First-principles data

Q: What does DFT-r2SCAN give for GaZr4N4 (R3m, #160)?
A: The bulk modulus B is 212 GPa.

Q: What does DFT-r2SCAN give for Cs2Ag (P42/mnm, #136)?
A: The bulk modulus B is 4 GPa.

Task: estimate the DFT-PBEsol result for RbSc15O4 (P-6m2, #187).
Answer: bulk modulus B 73 GPa

Q: What does r²SCAN+rVV10 give for CsBiO2 (Pbcm, #57)?
A: The bulk modulus B is 18 GPa.

Q: What does DFT-r2SCAN give for BaZr2Si2O (Pmmn, #59)?
A: The bulk modulus B is 103 GPa.

Task: estimate the DFT-r2SCAN result for NiPdAl3 (P3m1, #156).
Answer: bulk modulus B 142 GPa

Q: What does r²SCAN+rVV10 give for MgGaSbTe (R3m, #160)?
A: The bulk modulus B is 45 GPa.

Q: What does DFT-PBEsol give for Sc8ThN9 (I4/mmm)?
A: The bulk modulus B is 200 GPa.

Q: What does DFT-r2SCAN give for PtCu2Zn (P4/mmm, #123)?
A: The bulk modulus B is 181 GPa.

Task: estimate the DFT-r2SCAN result for Na2Pb2TeSe2 (R-3m).
Answer: bulk modulus B 38 GPa

Q: What does DFT-r2SCAN give for Zr3Ge2O10 (I41/a)?
A: The bulk modulus B is 216 GPa.

Task: estimate the DFT-r2SCAN result for Ti4PdZnGa10 (Immm).
Answer: bulk modulus B 121 GPa

Task: estimate the DFT-r2SCAN result for Zr3TaBN3 (Cmcm).
Answer: bulk modulus B 271 GPa

Task: estimate the r²SCAN+U result for orthorhombic YCrO3.
Answer: bulk modulus B 207 GPa
In experiments on it, the bulk modulus is 208.4 GPa (synchrotron powder diffraction to 60 GPa).

Task: estimate the r²SCAN+rVV10 result for Ge5O(AsO4)6 (P-31c).
Answer: bulk modulus B 70 GPa

Task: estimate the r²SCAN+rVV10 result for Cs2NdScS4 (P2/c, #13).
Answer: bulk modulus B 48 GPa